PBEsol predicts that monoclinic Hf15OsGe16 in Cm, monoclinic has a density of 11.83 g/cm³, an energy above competing phases of 84 meV/atom and a states at Fermi level of 0.37 per eV per atom.
r2SCAN predicts that orthorhombic MgGa2GeN4 in Pmn2_1, orthorhombic has a bulk modulus of 180 GPa.
r²SCAN+U gives tetragonal BaAg2O4 in I4_1/a, tetragonal a volume of 15.1 Å³/atom.
r²SCAN+rVV10 gives the (100) orthorhombic Zn3Se2S surface in Cmc2_1, orthorhombic a surface energy of 0.52 J/m2.
r²SCAN+rVV10 predicts that KMo3Te3 in P63/m has a shear modulus of 23 GPa and a Young's modulus of 56 GPa.
r2SCAN predicts that Ba3Ga3SbSi2O14 in P321 has a density of 5.21 g/cm³, an energy above competing phases of -40 meV/atom and a cohesive energy of 5.54 eV/atom.
r2SCAN gives La3HfBi5 in P63/mcm (elements: metals) an energy of the cheapest swap of two unlike atoms of 2.67 eV.
derived from HSE06, and from the study of doping limits (r²SCAN+rVV10, against HSE06's band edges) predicts that AgGaTeSe in I212121 has a span between the two doping limits of 0.93 eV.
r²SCAN+rVV10 gives orthorhombic Y2Zn3 in Immm, orthorhombic a net moment of 0.00 μB/atom.
r2SCAN predicts that the (001) scheelite-type lanthanum arsenate surface has an adsorption energy of H2O on a metal or metalloid ion of -1.01 eV, an adsorption energy of NH3 on a metal or metalloid ion of -0.91 eV and an adsorption energy of H2O on a metal or metalloid ion less that of NH3 of -0.10 eV.
r2SCAN gives tetragonal MnNi2 in I4_1/amd, tetragonal a calculated band gap of 0.00 eV.
r2SCAN gives triclinic TbWO4Br in P-1, triclinic a volume of 18.0 Å³/atom.
r2SCAN gives CoGa2 in Fddd a shear modulus of 49 GPa and a Young's modulus of 129 GPa.
r2SCAN predicts that tetragonal Ti4VSiSb2 in I4/mcm, tetragonal has a largest atomic moment of 1.41 μB, a magnetisation of 0.00 T, a size of the spin polarisation at Fermi level of 0.00 % and a lead of parallel spins over the best other order of -59 meV per magnetic atom.
r²SCAN+rVV10 gives monoclinic La2GaN3 in C2/c, monoclinic an energy of formation of -1.33 eV/atom.
r²SCAN+rVV10 gives the (116) tetragonal ScZr2In surface in I4/mmm, tetragonal a surface energy of 1.85 J/m2.
r²SCAN+U, scaled to measurement gives ilmenite-type zinc metasilicate an energy of Mn²⁺'s emission from r2SCAN+U of 1.88 eV.
B3LYP predicts that monoclinic Mg8Hg7SnO16 in C2/m, monoclinic has a volume of 13.9 Å³/atom.
r²SCAN+rVV10 predicts that tetragonal Zn2GeTe4 in I-4, tetragonal has an energy of formation of -0.31 eV/atom.
r2SCAN gives tetragonal Ag2GaBO4 in I-4, tetragonal a bulk modulus of 153 GPa.
r2SCAN predicts that Pt9Cu3B5 in P-62m has a volume of 12.3 Å³/atom.
r²SCAN+rVV10 gives antiperovskite Y3TlC a calculated band gap of 0.00 eV.
r2SCAN gives MgAgAs-type LuNiSb a volume of 20.1 Å³/atom. In the lab, it shows a volume of 20.04 Å³/atom (diffraction).
r²SCAN+rVV10 predicts that monoclinic Cu2ZnSnTeSe3 in Cm, monoclinic has a net moment of 0.00 μB/atom.